Computed values

t-tellurium was studied in CHGNet 0.3.0+D3(BJ) (machine-learned potential), where its mean atomic volume equals 34 Å^3/atom. Experimentally, it has a volume of 33.77 Å³/atom (diffraction). Within r2SCAN+SOC, a (11-20)-oriented surface of rhombohedral SnSi4C3Ge2 (R3m) (thickness t = 5.3 Å) is found to have a work function φ of 4.6 eV. Within PBEsol, YAl3N4 (C2/m) (remark: doubtful: it includes the strain energy of another functional's geometry) is found to have a formation energy of -1.3 eV atom⁻¹. monoclinic CoPd3Ge2Si2 (Pm) was studied in PBE, where its Pd–neighbour distance averaged over the 10 closest atoms equals 2.706 angstrom. A (110)-oriented surface of zinc-blende copper(I) chloride (thickness t = 16.8 Å) was studied in PBEsol (remark: doubtful: the cells may differ in a second way, such as a distortion that only some of them made, so their differences needn't come from the stated change), where its mean nearest-neighbor separation equals 2.245 angstrom, its z_max − z_min of the slab's atomic positions equals 15.72 angstrom and its shortest nearest-neighbor distance equals 2.214 angstrom. A 2D sheet of hexagonal MoSeTe (P6_3mc) (thickness of 3 layers) was studied in PBE+D3(BJ) (remark: doubtful), where its EA equals 5.2 eV. A (010)-oriented surface of monoclinic ScCu3In2O6 (C2/m) (thickness t = 9.8 Å) was studied in PBE+U (remark: doubtful: it includes the strain energy of another functional's geometry), where its surface energy σ equals 0.9 J/m². Na8TiSiO8 (P1) was studied in SevenNet-0 (machine-learned potential), where its formation energy equals -2.1 eV atom⁻¹. GaAl2As2Sb (Cm) was studied in PET-OMAD-S (machine-learned potential), where its bulk modulus B_0 equals 59 GPa. monoclinic ordered CuInS1.5Se0.5 (C2) was studied in PBEsol0, where its computed largest gap near E_F equals 1.747 eV and its computed E_gap (HOMO-LUMO) equals 1.747 eV. As measured, CuInS1.5Se0.5 (alloy, I-42d) has a band gap of 1.3 eV (film, spray pyrolysis). Within PBEsol, a neutral Ti-site vacancy (VTi) in trigonal TiNbAlC (P-3m1) (32 atoms per supercell, pure elements as reference) is found to have a ΔE_f of 6.0 eV. Within SevenNet-l3i5 (machine-learned potential), a (010)-oriented surface of monoclinic Ag2PdSn (P2_1/m) (thickness t = 4.7 Å) is found to have a surface energy σ of 0.6 J/m². A (100)-oriented surface of orthorhombic ordered Hf0.5Zr0.5As2 (Pmn2_1) (thickness t = 5.5 Å) was studied in vdW-DF-C09, where its work function φ equals 4.5 eV. Within PBEsol, a (0001)-oriented surface of rhombohedral bismuth (R-3m) (thickness t = 11.6 Å) is found to have a surface energy σ of 0.3 J/m². As measured, Bi (phase not stated) has a mean surface energy of 0.55 J/m² (523 K, approximate value). Within rev-vdW-DF2, the (010) surface of GeSiO4 (Cmmm) (9.3 Å film) is found to have an EA of 5.9 eV. The (10-10) surface of CuZn (R-3m) (4.5 Å film) was studied in PBEsol, where its surface energy σ equals 1.3 J/m². orthorhombic Ge2N2O (Cmc2_1) was studied in PBEsol, where its lattice constant a equals 9.374 angstrom, its b-axis lattice constant equals 5.794 angstrom, its c lattice constant equals 5.143 angstrom, its ρ_calc equals 4.500 g/cm3, its mean nearest-neighbor separation equals 1.805 angstrom and its shortest nearest-neighbor distance equals 1.782 angstrom. Experimentally, it has a = 9.312, b = 5.755, c = 5.105 Å (time-of-flight neutron diffraction, on the paper's own axes). CrN (P-6m2) was studied in PBEsol, where its lattice constant a equals 2.649 angstrom, its c lattice constant equals 2.569 angstrom, its ρ_calc equals 7.022 g/cm3, its mean nearest-neighbor separation equals 1.997 angstrom and its shortest nearest-neighbor distance equals 1.997 angstrom. Experiment gives CrN (B1, Fm-3m) a density of 6.1 g/cm³ (X-ray density). Within SCAN, a 2D sheet of MoSTe (remark: doubtful) is found to have an ionization energy of 4.6 eV. A slab model of the (100) surface of Pd3In (~8 Å slab cut parallel to {110} of the tetragonal parent structure, with Tl occupying the outermost In sites) was studied in PBEsol, where its work function φ equals 4.7 eV. monoclinic ordered GaP0.25As0.5Sb0.25 (Cm) was studied in PBE, where its bulk modulus B_0 equals 58 GPa. Within PBEsol, a (010)-oriented surface of monoclinic ordered Zr0.5Hf0.5O2 (P2_1/m) (thickness t = 6.9 Å) is found to have a computed E_g^dir of 4.292 eV. Within MS2, a (100)-oriented surface of orthorhombic ordered Ga0.2Al0.8P0.6As0.4 (Imm2) (thickness t = 7.9 Å) is found to have an EA of 4.2 eV. orthorhombic Ru5Pt3 (Pmm2) was studied in AM05, where its density of states within about 0.4 eV of the Fermi energy equals 1.196 states/eV per atom.